DFT results

Q: What does binary-encounter-Bethe (BEB) theory on Hartree-Fock orbitals with an ωB97M-V threshold give for gaseous AlMe2(CH2Ph) (name: (benzyl)dimethylaluminium) (remark: not checked against measurements)?
A: The 10 eV total electron ionisation (EI) cross-section is 0.585 Å², the 12 eV total electron ionisation (EI) cross-section is 1.65 Å², the 15 eV total electron ionisation (EI) cross-section is 3.90 Å², the 20 eV total electron ionisation (EI) cross-section is 9.26 Å², the 30 eV total electron ionisation (EI) cross-section is 16.9 Å² and the 50 eV total electron ionisation (EI) cross-section is 23.0 Å².

Task: estimate the rev-vdW-DF2 result for Hf(HBr)(NH2)Br adsorbed on Hf/N-terminated HfN(100) (remark: the program warned about an electronic state).
Answer: Hf-N bond length of the adsorbed species 2.17 angstrom and N-H bond length of the adsorbed species 1.03 angstrom

Task: estimate the DFT-r2SCAN result for LuNi4Sn (F-43m).
Answer: unit cell dimension a 6.927 angstrom
Measurements on it find a = 6.981 Å (diffraction).

Q: What does DFT-r2SCAN give for a Zn atom (neighbours O at 1.93, 1.99, 2.00 and 2.24 Å; H at 1.70 Å; nearest metal Zn at 2.78 Å; 1.7 Å from the defect) at interstitial H (charge 0; as H on metal; nearest metals Zn at 1.7 Å, Zn at 1.7 Å, Zn at 2.6 Å, Zn at 3.3 Å and Ga at 3.4 Å) in amorphous In-Ga-Zn oxide (In:Ga:Zn = 1:3:6) (remark: a learned potential made the glass; the structure isn't a minimum in HSE06; the isotropic part lacks core polarization; this form is never the stable one in HSE06)?
A: The isotropic part of the ⁶⁷Zn hyperfine interaction is -54.5 MHz, the smallest-magnitude ⁶⁷Zn A-tensor principal component is -43.4 MHz, the principal ⁶⁷Zn HFCC (middle in magnitude) is -49.5 MHz and the largest-magnitude principal value of the ⁶⁷Zn hyperfine tensor is -70.7 MHz.

Q: What does PBEsol ΔSCF on r²SCAN+rVV10 geometries give for a surface Ru atom (bonded to 9 Ru, and to O and Ru of the adsorbate; 0.1 Å above the adsorbate-free surface's top heavy atom; one of 2 alike) beside reacted RuO4 (split into O2Ru (on Ru) and 2 × O (on Ru)) on bare Ru(0001) (coverage 0.99 per nm²) (remark: its lab check passed, but had no case like this; other products may be lower)?
A: The Ru 3d5/2 binding energy (referenced to the Fermi level, calibrated to one measured line) is 280.10 eV and the binding energy offset of the ruthenium 3d5/2 photoemission peak from the substrate's own peak is 0.10 eV.

Task: estimate the DFT-HSE06 result for a Pd-on-Si substitution (PdSi) in 4H-SiC (ground-state structure at each charge state q) (remark: not checked against measurements).
Answer: lowest diagonal component of the elastic dipole tensor in its principal axes, for charge state -1 and a Fermi level at the valence band edge (positive if it swells the crystal) 9.1 eV, intermediate principal value of the force dipole tensor (elastic dipole, positive for dilation of the crystal) in the -1 charge state, E_F at the valence band top 9.1 eV and largest principal value of the elastic dipole tensor in charge state -1 with the Fermi level at the VBM (positive for lattice expansion) 13.7 eV

Q: What does ωB97X-D3(BJ) give for the gas-phase oxidative addition of Si₂H₆ to Pt(PF₃)₃ to form Pt(SiH₃)₂(PF₃)₃?
A: The ΔS‡ (298 K, 1 bar, singlet path, vs. separated reactants) is -162.3 J/(mol K) and the ZPE contribution to ΔH‡ relative to the separated reactants on the singlet surface is 5.0 kJ/mol.

Q: What does ωB97M-V//ωB97X-D3(BJ) give for gaseous Sn(NEtMe)3⁺ (cation of: tris(ethylmethylamido)tin) (remark: the ion is at best metastable)?
A: The ground-state spin multiplicity (2S + 1) is 1.

Q: What does r²SCAN-D4//ωB97X-D3(BJ) give for the gas-phase dissociative electron attachment e⁻ + nPrCOOH → CH2C(O)OH + C2H5⁻ (parent molecule: butyric acid) (remark: not checked against measurements)?
A: The thermodynamic energy threshold E_thr at 0 K is 3.65 eV.

Q: What does r²SCAN+rVV10//rev-vdW-DF2 give for the reaction Ni(CH3N(CH3)CH2C(CH3)O)(dmap)* → Ni(dmap)* + CH3N(CH3)CH2C(CH3)O* on Al/Ni-terminated NiAl(110) (dmap: 1-dimethylamino-2-propoxide) (remark: the same calculation in rev-vdW-DF2 missed its lab check; close to its periodic image, so may depend on the cell's size; no saddle was found on the path)?
A: The activation energy along the proposed path, from the adsorbed reactant is 0.18 eV.

Task: estimate the HSE06 (partly with r²SCAN force constants) + T-matrix and Boltzmann transport result for a S-on-O substitution (SO) in ZnInGaO₄ (R3m) (ordered cell, site: O, coordination: 1 Ga + 3 Zn, defect charge: 0, directional avg.) (remark: the same calculation in r2SCAN missed its lab check; the real, disordered material conducts heat much less well).
Answer: lattice thermal conductivity (LTC) with 1 × 10^17 defects/cm^3 at T = 300 K 25.4 W/(m K), phonon heat conductivity for 1 × 10¹⁸ defects per cubic centimetre at 300 K 25.3 W/(m K), lattice thermal conductivity (LTC) with 1 × 10^19 defects/cm^3 at T = 300 K 24.8 W/(m K), lattice contribution to the thermal conductivity at 300 K with 1 × 10²⁰ defects per cm³ 22.0 W/(m K) and phonon thermal conductivity at 300 K and a defect density of 1 × 10²¹ cm⁻³ 15.5 W/(m K)

Q: What does PBEsol with a finer k-mesh on r²SCAN+rVV10 geometries give for a shorted capacitor of wurtzite AlN (0001) between Pd(110) electrodes (8 cation planes thick, fcc Pd strained to fit the film, abrupt single-domain model) (remark: the same calculation in r2SCAN+rVV10 missed its lab check; includes any change in the interface's bonding)?
A: The change in electron Schottky barrier height on polarization reversal (P away from minus toward the electrode) is 0.82 eV.

Q: What does r²SCAN+rVV10 give for the band of the antisymmetric N-H stretch of NH2 bonded to Si (4 modes per cell) at the reacting site after the step N-H* + HfCl4 → N-HfCl3* + HCl on α-cristobalite SiO2(101) with 4.9 NH2 per nm² (1.6 nm² cell) (remark: one of several forms of this termination; the product may have lower forms)?
A: The d_avg of the bonds involved in the stretching mode is 1.013 angstrom and the longitudinal Cartesian force constant between the bonded atoms is 41.5 eV/Å².

Q: What does harmonic transition-state theory on RPBE//rev-vdW-DF2 give for the reaction MoOCl4* → MoCl4* + O* on Mo(110) precovered with 5.3 Cl per nm² (1.12 nm² cell) (remark: the layer rearranges into a higher form than its reference, and a lower one may exist; it may split as it lands; the saddle has no imaginary mode on a rigid slab; the barrier may be too low, as DFT didn't follow the whole path)?
A: The decadic logarithm of the forward rate coefficient in s⁻¹ at 200 °C is 7.2, the decadic logarithm of the forward rate coefficient in s⁻¹ at 300 °C is 8.1, the decadic logarithm of the forward rate coefficient in s⁻¹ at 400 °C is 8.8 and the log10(k_rev/s⁻¹) at 300 °C, per site at unit coverages is 2.2.

Q: What does r²SCAN-D4/SMD//B3LYP-D4 with 12 explicit outer waters give for the aqueous equilibrium [Zn(H2O)6]²⁺ + C5H5N ⇌ [Zn(C5H5N)(H2O)5]²⁺ + H2O (ligand, in any protonation state: pyridine) (remark: the same calculation in ωB97M-V/SMD missed its lab check; the method's mean absolute error on like measurements is 1.9 log units)?
A: The binding constant expressed as log10 K at 25 °C is 3.1.

Task: estimate the DFT-HSE06 result for a Si DB backed by three C atoms near the interface of SiO₂ with the polar faces of 4H-SiC, interface model 2 (0.8 Å from the SiO₂/4H-SiC(0001) Si-face interface (interface 1), on the 4H-SiC side) (remark: one site in one model; this method failed its lab check).
Answer: E(0/-1) − E_V, with E_V of amorphous SiO₂ 5.16 eV and energy from the 0/-1 transition level up to the amorphous SiO₂ CBM 2.31 eV

Q: What does DFT-HSE06 give for an N vacancy near the interface of pseudomorphic Al₀.₂₅Ga₀.₇₅N on GaN(0001) (d = 4.2 Å from interface 1 into GaN, (0001) Ga-face of GaN abutting Al₀.₂₅Ga₀.₇₅N, NN: 4 Ga) (remark: one site in one model; this method missed its lab check)?
A: The vertical trap level above E_V of GaN, charge state +1 → 0 is 3.72 eV, the relaxation energy after the vertical transition from charge +1 to 0 is 0.61 eV, the vertical trap level above E_V of GaN, charge state 0 → +1 is 2.29 eV, the relaxation energy after the vertical transition from charge 0 to +1 is 0.81 eV and the configuration-coordinate difference ΔQ between the +1 and 0 charge states is 3.3 amu^½ Å.

Q: What does ωB97M(2)//PBE0-D3(BJ) give for the gas-phase reaction Cu(hfac)2 + HF → CuF(hfac) + Hhfac (hfac: hexafluoroacetylacetonato) (remark: not checked against measurements)?
A: The enthalpy of reaction at 298 K is 108.2 kJ/mol.

Task: estimate the PBEsol ΔSCF on r²SCAN+rVV10 geometries result for an F atom (bonded to C; one of 6 alike) of intact adsorbed hexafluoroacetylacetone (enol) on fluorinated m-HfO₂(1̄11) at a coverage of 18.3 F atoms nm⁻² (surface coverage 0.76 nm⁻²) (remark: not checked against measurements; the surface is metastable, as it has a lower form; a bond of the surface opens).
Answer: F 1s BE shift (ref. C-bonded F in Hhfac gas, 1.34 Å from its non-H neighbor) -0.20 eV

Task: estimate the a collision-limit estimate on CCSD(T)//PBE0-D3(BJ) result for the gas-phase reaction AlBr3(NCMe) → AlBr3 + MeCN (NCMe: acetonitrile) (remark: not checked against measurements).
Answer: log10 k_∞ (s⁻¹), upper bound, 200 °C 5.2, log10 k_∞ (s⁻¹), upper bound, 300 °C 7.4 and log10 k_∞ (s⁻¹), upper bound, 400 °C 8.9

Task: estimate the LAK on r²SCAN geometries result for GaN (P63mc) with Mg on 6.25% of the Ga sites (2.7×10²¹ cm⁻³) (periodic array of neutral dopants, at the undoped r2SCAN lattice, no spin-orbit coupling) (remark: not checked against measurements).
Answer: M_rms·V_cell for dopant scattering of holes (q = 0.61 Å⁻¹, states 0.17 eV from E_v) 19 eV Å³

Q: What does vdW-DF2 give for phenol adsorbed on bare W(110) (coverage 0.88 per nm², intact)?
A: The shortest bond from adsorbate C to surface W is 2.36 angstrom.

Task: estimate the HISS result for the N_O defect in amorphous In₂O₃ (O site with In nearest neighbors at 2.06, 2.13, 2.21 and 2.44 Å before doping, E_C − E_F = 0, energies referred to ½N₂ and ½O₂) (remark: a learned potential made the glass; not checked against measurements, and a related check on crystals missed; a single hole may be bound too weakly; one site in one model).
Answer: formation energy of the defect in the 0 charge state 5.05 eV

Task: estimate the rev-vdW-DF2 result for Pt(MeCp)(CH3) adsorbed on Si-terminated PtSi(011) (axes b < a < c) (remark: this method missed its lab check).
Answer: ΔE_f (vs. Pt(s), CH₄(g), H₂(g)) 5.87 eV